crystal  space group  functional  remark  highest phonon wavenumber at q = 0 (without LO–TO splitting) [1/cm]  experiment
mcconnellite (CuCrO2)  -  r²SCAN0  without LO-TO splitting  742  highest zone-centre phonon 703 cm⁻¹ (3-layer polytype, powder, Raman)
diamond cubic Si  -  r²SCAN-L  without LO-TO splitting  515  highest zone-centre phonon 520 cm⁻¹ (Raman scattering)
wurtzite CdSe  P63mc, No. 186  HSE06  without LO-TO splitting  183  -
monoclinic CuO  C2/c, No. 15  RPBE  without LO-TO splitting  499  highest zone-centre phonon 633.5 cm⁻¹ (monoclinic tenorite, powder, in situ Raman)
zircon-type LuVO4  I41/amd  LAK  without LO-TO splitting  919  highest zone-centre phonon 900 cm⁻¹ (single crystal, polarized micro-Raman spectroscopy)
LaVO4  P21/c  AM05  without LO-TO splitting  884  highest zone-centre phonon 874.1 cm⁻¹ (monoclinic monazite, powder, 300 K, Raman spectroscopy)
β-Bi2Mo2O9  -  PBE+U  without LO-TO splitting  898  -
wurtzite GaN  P63mc  revPBE  without LO-TO splitting  646  highest zone-centre phonon 692 cm⁻¹ (300 K, inelastic x-ray scattering)
skutterudite CoAs3  -  r²SCAN, harmonic  without LO-TO splitting  319  -
oldhamite (CaS)  -  LDA  without LO-TO splitting  242  highest zone-centre phonon 229 cm⁻¹ (single crystal, infrared reflection)
211 MAX phase Ta2AlC  -  r²SCAN, harmonic  without LO-TO splitting  666  -
1T-ZrS2  -  vdW-DF-cx  without LO-TO splitting  324  highest zone-centre phonon 335 cm⁻¹ (Raman at room temperature)
xenotime YPO4  I41/amd  r²SCANh  without LO-TO splitting  1074  highest zone-centre phonon 1058 cm⁻¹ (Raman)
C  Fd-3m, No. 227  vdW-DF-cx  without LO-TO splitting  1299  highest zone-centre phonon 1332 cm⁻¹ (diamond, single crystal, Raman)
cubic SnTe  -  rev-vdW-DF2  negative for an imaginary frequency, though too near zero to be told from a real one; without LO-TO splitting  -14  zone-centre TO phonon 3.2 meV, or 25.8 cm⁻¹ (rock salt, 4 K)
delafossite LaCuO2  R-3m, No. 166  MS2  without LO-TO splitting  649  highest zone-centre phonon 652 cm⁻¹ (3-layer polytype, powder, Raman)
Ta4AlC3  P63/mmc  optB88-vdW  without LO-TO splitting  702  highest zone-centre phonon 685 cm⁻¹ (α, highest Raman-active mode, E1g, Raman spectroscopy)
B1 SrSe  -  rVV10  without LO-TO splitting  133  zone-centre TO phonon 141 cm⁻¹
ZrSnS3  Pnma, No. 62  r²SCAN+D4  without LO-TO splitting  336  highest zone-centre phonon 331.5 cm⁻¹ (single crystal, 5 K, Raman)
KTaO3  Pm-3m, No. 221  LDA  without LO-TO splitting  553  highest zone-centre phonon 546 cm⁻¹ (single crystal, 300 K, hyper-Raman scattering)
β-Cs2SO4  -  revPBE+D3  without LO-TO splitting  1083  -
scheelite-type BaWO4  I41/a, No. 88  r²SCAN+D3  without LO-TO splitting  940  highest zone-centre phonon 924 cm⁻¹ (scheelite, tetragonal, powder, Raman)
rutile MgF2  -  r²SCAN0  without LO-TO splitting  530  highest zone-centre phonon 515 cm⁻¹ (polarized Raman scattering at room temperature)
olivine-type LiNiPO4  -  PBE+U  without LO-TO splitting  1092  -